WMoS3Te, nanosheet by r2SCAN => unit-cell parameter a 3.279 Å, b 5.635 Å, average nearest-neighbour interatomic distance 2.452 Å, geometric thickness (center to center of the outermost atoms) 3.479 Å
Na2ZnHfO4 (space group C2/m, No. 12) by SevenNet-l3i5+D3(BJ) (machine-learned potential) => minimum optical phonon frequency ω_min at the Γ point (imaginary modes negative) 103.4 cm^-1
SrCaF4 (space group R-3m, No. 166), +1.5% biaxial strain in the (0001) plane by PBE => minimum optical phonon frequency ω_min at the Γ point (imaginary modes negative) 114.0 cm^-1
molybdenum ditelluride, nanosheet by PET-MAD-S 1.6 (machine-learned potential) => minimum optical phonon frequency ω_min at the Γ point (imaginary modes negative) 108.1 cm^-1
21R-silicon carbide (space group R3m, No. 160), +2.4% biaxial strain in the (0001) plane by EDIP (force field) => cell volume per atom 11 Å³ per atom; vs measured: unstrained SiC (P3m1): volume = 10.34 Å³/atom (diffraction)
PbBeS2 (space group R3m, No. 160) by MACE-MPA-0 (machine-learned potential) => elastic modulus C11 83.16 GPa, elastic modulus C12 31.63 GPa, elastic modulus C13 18.78 GPa, elastic modulus C33 90.51 GPa, elastic modulus C44 -26.76 GPa
Ba2ZrPbO6 (space group Fm-3m, No. 225) by PBEsol => formation energy per atom -2.6 eV/atom
LuAlNb2O8 (space group Cm) by MACE-MPA-0 (machine-learned potential) => minimum optical phonon frequency ω_min at the Γ point (imaginary modes negative) 87.85 cm^-1
GeSi3C3Sn (space group R3m, No. 160), +1% uniaxial strain along [1-100], other dimensions held by PBEsol => density of states N(E) averaged over approximately EF ± 0.2 eV 0.138 states/eV per atom, energy relative to the unstrained structure 1.138 meV/atom, applied uniaxial stress (σ > 0 for tension) 2.659 GPa
PbSi5N8 (space group F-43m) by GFN1-xTB (tight binding) => K0 201 GPa
Cs2ClBr (space group P4/mmm, No. 123), +2.4% biaxial strain in the (001) plane by LDA => calculated lowest direct bandgap 4.661 eV
Zr4S3Se5 (space group P3m1, No. 156) by PBE+D3(BJ) => formation energy per atom -1.3 eV/atom
KYS2 (space group R-3m), +1.5% uniaxial strain along [1-100] by mBJ => calculated lowest direct bandgap 4.006 eV
Ba2HfZrO6 (space group P4/mmm), +2.25% uniaxial strain along [001], other dimensions held by PBE => calculated energy band gap 3.3 eV
TaGe (space group F-43m, No. 216), at 4 GPa by LDA => density of states N(E) averaged over approximately EF ± 0.2 eV 0.813 states/eV per atom, mean magnitude of the group velocity on the Fermi surface 3.888 10⁵ m/s
RuCuAl2 (space group Cmme, No. 67), +2.4% uniaxial strain along [100] by MACE-MPA-0 (machine-learned potential) => cell volume per atom 14 Å³ per atom